DFT results

Li$_{3}$O$_{3}$N (space group Amm2, orthorhombic); r2SCAN meta-GGA; calculated E$_{g}$: 1.36 eV
Ru$_{2}$Y$_{5}$ (space group C2/c, monoclinic); DFT (PBE); calculated E$_{g}$: 0.00 eV
1T'''-MoS2 (space group P31m); HSE06 hybrid DFT; calculated E$_{g}$: 1.01 eV
InBiSe$_{3}$ (space group R3m, rhombohedral); HSE06+D3; calculated E$_{g}$: 1.42 eV [lab value: InBiSe3 (alloy, R-3m): band gap = 0.85 eV (film, optical)]
BTO (space group C222$_{1}$, orthorhombic); HSE06 hybrid DFT; calculated E$_{g}$: 3.65 eV [lab value: BaTiO3 (perovskite): band gap = 3.2 eV (approximate, undoped)]
Nb$_{2}$Hg$_{2}$O$_{7}$ (space group I4$_{1}$md, tetragonal); HSE06 hybrid DFT; calculated E$_{g}$: 2.11 eV [lab value: Nb2Hg2O7 (Fd-3m): band gap = 1.8 eV]
K$_{2}$MoO$_{6}$C (space group C2, monoclinic); r2SCAN meta-GGA; calculated E$_{g}$: 5.04 eV
NbCs$_{2}$OBr$_{5}$ (space group I4mm, tetragonal); G0W0 with spin-orbit coupling; calculated E$_{g}$: 3.51 eV
BiSrO$_{2}$I (space group Cmcm, orthorhombic); HSE06 hybrid DFT; calculated E$_{g}$: 3.91 eV
Al$_{3}$InAs$_{4}$ (space group I$\bar{4}$2m, tetragonal); HSE06 hybrid DFT; calculated E$_{g}$: 2.14 eV
TaCaLi$_{3}$O$_{5}$ (space group Cm, monoclinic); r2SCAN meta-GGA; calculated E$_{g}$: 4.36 eV
BiYO$_{2}$Cl$_{2}$ (space group P4/nmm, tetragonal); HSE06 hybrid DFT; calculated E$_{g}$: 3.89 eV
osmium disilicide (space group C2/m, monoclinic); HSE06 hybrid DFT; calculated E$_{g}$: 0.21 eV [lab value: OsSi2 (orthorhombic, Cmce): band gap = 1.4 eV]
YB3O6 (space group C2); HSE06 hybrid DFT; calculated E$_{g}$: 6.75 eV
rubidium copper zirconium telluride (RbCuZrTe3) (space group Cmc21); HSE06 hybrid DFT; calculated E$_{g}$: 0.71 eV
VCrH2 (space group P2/m); r2SCAN meta-GGA; calculated E$_{g}$: 0.00 eV
ThLa$_{2}$O$_{5}$ (space group R$\bar{3}$m, rhombohedral); r2SCAN meta-GGA; calculated E$_{g}$: 4.45 eV
Sn$_{5}$Te$_{4}$ (space group P$\bar{3}$m1, trigonal); r2SCAN meta-GGA; calculated E$_{g}$: 0.00 eV
CuRu$_{2}$La$_{3}$I (space group R3m, rhombohedral); r2SCAN meta-GGA; calculated E$_{g}$: 0.00 eV
Zn$_{4}$BAsO$_{4}$ (space group I$\bar{4}$, tetragonal); DD-r2SCANH with spin-orbit coupling; calculated E$_{g}$: 2.17 eV
alpha-cadmium chromate; G0W0 with spin-orbit coupling; calculated E$_{g}$: 4.14 eV
yttrium titanium tantalate (space group P2$_{1}$/c, monoclinic); HSE06 hybrid DFT; calculated E$_{g}$: 4.86 eV
Zr$_{5}$Te$_{6}$ (space group Pm, monoclinic); r2SCAN+D4; calculated E$_{g}$: 0.00 eV
SnHfBa$_{2}$O$_{6}$ (space group Fm$\bar{3}$m, cubic); HSE06 hybrid DFT; calculated E$_{g}$: 5.83 eV
FeThAsN (space group P4/nmm, tetragonal); HSE06 hybrid DFT; calculated E$_{g}$: 1.02 eV
Th2(CN2)N2 (space group Cmce); HSE06 hybrid DFT; calculated E$_{g}$: 3.55 eV
lanthanum oxyiodide (space group P4/nmm, tetragonal); HSE06 hybrid DFT; calculated E$_{g}$: 4.56 eV [lab value: band gap = 4.82 eV (powder, diffuse reflectance)]
InSiTe3 (space group C2/m); rev-vdW-DF2; calculated E$_{g}$: 0.40 eV
dehydrated K-natrolite (Al$_{2}$K$_{2}$Si$_{3}$O$_{10}$); HSE06 hybrid DFT; calculated E$_{g}$: 6.41 eV
Hg$_{3}$SO$_{4}$ (space group P2$_{1}$/m, monoclinic); HSE06 hybrid DFT; calculated E$_{g}$: 1.87 eV
AgAuI2Cl2 (space group C2/c); HSE06 hybrid DFT; calculated E$_{g}$: 1.53 eV
ZnGeSbP (space group Cc, monoclinic); DD-r2SCANH with spin-orbit coupling; calculated E$_{g}$: 1.03 eV